Calculated properties

SevenNet-l3i5 (machine-learned potential) gives Bi2TaPO8 [Cm, #8] an atomic volume of 12.5 Å3/atom.
PBE+D3 gives bismuthinite (Bi2S3) [Pnma] a calculated electronic band gap of 1.36 eV. In the lab, Bi2S3 (Pnma) shows a band gap of 1.3 eV (orthorhombic).
DFT (PBE) gives Sn2NF4I [Pmmm, #47] an atomic volume of 24.2 Å3/atom.
PBE+D3(BJ) predicts that rhombohedral InSe (under uniaxial strain of -2% in the [11-20] direction) has an elastic strain energy of 2.047 meV atom⁻¹ and a σ (uniaxial, tension positive) of -1.129 GPa.
PBE0@PBE predicts that a two-dimensional (2D) nanosheet of Mo3S4Te2 has a calculated electronic band gap of 2.74 eV.
DFT (PBEsol) gives beta-SiC a low-frequency dielectric constant of 10.4. In experiments on it, the static permittivity is 9.72.
DFT (PBE) predicts that ScAlAs2 [P3m1, #156] (remark: without LO-TO splitting) has a maximum zone-center phonon frequency (no LO-TO splitting) of 318 cm⁻¹.
PBE0@PBE predicts that LaBrCl2 [Pm, #6] has a calculated electronic band gap of 6.87 eV.
PET-OMat-S (machine-learned potential) gives SnGe3 [P63mc, #186] (under uniaxial strain of -3% in the [0001] direction) an elastic strain energy of 7.707 meV atom⁻¹ and a σ (uniaxial, tension positive) of -3.144 GPa.
DFT (r2SCAN) gives NaAuO2 [C2/m, #12] (remark: doubtful) a harmonic mean of the directional hole effective masses of 2.504 m₀.
DFT (PBE) gives tetragonal ZrO2 a total energy relative to the CaF₂-type structure of -34.51 meV atom⁻¹.
DFT (r2SCAN) gives β-Ag2Se ((001) biaxial strain, ε = -0.75%) a lattice parameter a of 4.416 Å, a cell length b of 7.015 Å, a cell parameter along the c axis of 7.776 Å, a volumetric mass density of 8.127 g/cc, a mean nearest-neighbour (NN) spacing of 2.656 Å and a shortest bond length from Ag to its first coordination sphere of 2.646 Å. In experiments on Ag2Se (P212121), a = 4.336, b = 7.072, c = 7.779 Å (powder, 300 K, synchrotron XRD, on the paper's own axes). In experiments on unstrained Ag2Se (P212121), the density is 8.187 g/cm³.